Formula & Symmetry & System & Method & Remark & Result & measured \\
\hline
Y$_{2}$Ni$_{2}$O$_{7}$ (yttrium nickel oxide) & Fd$\bar{3}$m, #227 & phosphorus substitutional on oxygen (next to 2 Ni), 1/28 substitution & PBEsol+DMFT & - & maximum long-time d-shell magnetic moment in the paramagnetic phase 1.129 μB; max. instantaneous d moment 1.510 μB & - \\
Pb$_{2}$AsI & R3m, #160 & neutral arsenic antisite on the lead site (3-fold site), supercell size: 28 atoms & MVS & - & N(E) within ~0.4 eV of E$_{F}$ 0.143 states/eV per atom & - \\
La$_{2}$AsSe & I4$_{1}$/amd, #141 & - & rev-vdW-DF2 & doubtful: it includes the strain energy of another functional's geometry & ΔH$_{f}$ -1.86 eV per atom & - \\
NaGeP & P6$_{3}$mc, #186 & (11$\bar{2}$0) surface plane, thickness t = 9.0 Å & HISS & - & IP 4.17 eV & - \\
VCrMoMn$_{3}$ intermetallic & I4/mmm, #139 & - & r2SCAN meta-GGA & doubtful & spin polarization near the Fermi level 6.68 %; maximum spin magnetic moment on a single atom 3.442 μB & - \\
CuSe$_{2}$Cl & P2$_{1}$/c, #14 & two-dimensional (2D) nanosheet, layer number N = 1 & PBEsol+D3 & - & conduction band minimum below the vacuum level 4.69 eV & - \\
Fe$_{3}$Al$_{2}$Si$_{3}$ (iron aluminum silicide) & P$\bar{1}$, #2 & thallium substitutional on aluminum (15-fold site), 1/8 substitution & PBE0-1/3+SOC & - & theoretical largest gap near E$_{F}$ 2.086 eV; theoretical HOMO-LUMO gap 2.086 eV & undoped Fe3Al2Si3 (P-1): band gap 0.18 eV (polycrystal, Arrhenius plot of resistivity) \\
ScHfIr$_{2}$ intermetallic & I4/mmm, #139 & (100) surface plane, thickness t = 4.4 Å & DFT (PBEsol) & - & N(E) within ~0.2 eV of E$_{F}$ 0.628 states/eV per atom & - \\
NbMo2S2Se4 & Cm & sheet, 1 layer & rVV10 & - & WF 5.61 eV & - \\
Mg$_{2}$LaNbN$_{4}$ (magnesium lanthanum niobium nitride) & Pmn2$_{1}$, #31 & cerium substitutional on lanthanum, 1/4 substitution & r2SCAN meta-GGA & - & total magnetic moment per cell 1 μB; maximum spin magnetic moment on a single atom 0.912 μB & - \\
In8PAs6Sb & Pmm2 & - & BEEF-vdW & - & theoretical HOMO-LUMO gap 0.033 eV & - \\
Sb8Te3 & C2/m & neutral N interstitial, 33-atom cell & r2SCAN+D3(BJ) & - & max. displacement of host atoms 0.719 Å & - \\